Simulation summary

## Na2In3ZrTe6 (space group R-3m)
r²SCAN+rVV10 results
remark: the magnetic order is undecided
maximum local magnetic moment: 0.56 Bohr magnetons
Js: 0.03 T
absolute spin polarisation at the Fermi level: 26 %
energy of the lowest non-ferromagnetic order relative to the ferromagnetic state: 0.0 meV per magnetic atom

## FeMoO₃ (space group C2/m, No. 12)
r²SCAN+U results
maximum local magnetic moment: 3.71 Bohr magnetons
Js: 0.38 T
energy of the lowest non-ferromagnetic order relative to the ferromagnetic state: -223 meV per magnetic atom

## Li5BN4 (space group P4/mmm)
r²SCAN results
maximum local magnetic moment: 0.40 Bohr magnetons
Js: 0.00 T
energy of the lowest non-ferromagnetic order relative to the ferromagnetic state: -17 meV per magnetic atom

## NiO₂Pt (space group R3̄m, No. 166)
r²SCAN+U results
maximum local magnetic moment: 1.39 Bohr magnetons
Js: 0.27 T
absolute spin polarisation at the Fermi level: 79 %
energy of the lowest non-ferromagnetic order relative to the ferromagnetic state: 58 meV per magnetic atom

## CrGe₂Li₆Mg₃O₁₂ (space group Pm, No. 6)
r²SCAN+U results
remark: the magnetic order is undecided
maximum local magnetic moment: 1.54 Bohr magnetons
Js: 0.09 T
energy of the lowest non-ferromagnetic order relative to the ferromagnetic state: 0.0 meV per magnetic atom

## Fe₃Ga₂Sn (space group P6̄m2, No. 187)
r²SCAN results
maximum local magnetic moment: 2.42 Bohr magnetons
Js: 0.00 T
absolute spin polarisation at the Fermi level: 0.00 %
energy of the lowest non-ferromagnetic order relative to the ferromagnetic state: -26 meV per magnetic atom

## AsFe₂Mn₂Se₂ (space group P4/nmm, No. 129)
r²SCAN results
remark: the magnetic order is undecided
maximum local magnetic moment: 4.46 Bohr magnetons
Js: 0.00 T
absolute spin polarisation at the Fermi level: 0.00 %
energy of the lowest non-ferromagnetic order relative to the ferromagnetic state: -24 meV per magnetic atom

## BrF₂V (space group C2/m, No. 12)
r²SCAN+U+rVV10 results
maximum local magnetic moment: 1.53 Bohr magnetons
Js: 0.00 T
energy of the lowest non-ferromagnetic order relative to the ferromagnetic state: -10 meV per magnetic atom

## β-bismuth ferrite
r²SCAN+U results
maximum local magnetic moment: 3.95 Bohr magnetons
Js: 0.00 T
energy of the lowest non-ferromagnetic order relative to the ferromagnetic state: -197.4 meV per magnetic atom
expt.: BiFeO3 (rhombohedral R3c): saturation magnetisation = 0.0149 T (film, 298 K, weak ferromagnetism, maximum field 30 kOe, substrate contribution subtracted, magnetic hysteresis loop); BiFeO3 (rhombohedrally distorted perovskite, R3c): ordered moment = 4.11 μB (single crystal, for Fe)

## tungsten(III) chloride (space group P6₃/mcm, No. 193)
r²SCAN+U+rVV10 results
maximum local magnetic moment: 1.83 Bohr magnetons
Js: 0.00 T

## Mg2VO4 (space group I41/amd)
r²SCAN+U results
remark: the magnetic order is undecided
maximum local magnetic moment: 0.76 Bohr magnetons
Js: 0.16 T
energy of the lowest non-ferromagnetic order relative to the ferromagnetic state: 0.0 meV per magnetic atom

## Cs₂MnO₄Sn (space group Pca2₁, No. 29)
r²SCAN+U results
maximum local magnetic moment: 4.03 Bohr magnetons
Js: 0.00 T
energy of the lowest non-ferromagnetic order relative to the ferromagnetic state: -3 meV per magnetic atom

## B₄Gd₂IrRh (space group P2₁/m, No. 11)
r²SCAN+rVV10 results
remark: the magnetic order is undecided
maximum local magnetic moment: 6.98 Bohr magnetons
Js: 1.61 T
absolute spin polarisation at the Fermi level: 14 %
energy of the lowest non-ferromagnetic order relative to the ferromagnetic state: 4 meV per magnetic atom

## LiMo2O3(OH) (space group Cm)
r²SCAN+U results
maximum local magnetic moment: 1.71 Bohr magnetons
Js: 0.00 T

## Cu₃Fe₅Sb₂Sc₃Sn₄Ti₃ (space group P3m1, No. 156)
r²SCAN results
maximum local magnetic moment: 2.18 Bohr magnetons
Js: 0.00 T
absolute spin polarisation at the Fermi level: 0.00 %
energy of the lowest non-ferromagnetic order relative to the ferromagnetic state: -16.9 meV per magnetic atom

## AlFe₅S₈ (space group R3̄m, No. 166)
r²SCAN results
maximum local magnetic moment: 3.33 Bohr magnetons
Js: 0.14 T
absolute spin polarisation at the Fermi level: 96 %
energy of the lowest non-ferromagnetic order relative to the ferromagnetic state: -349 meV per magnetic atom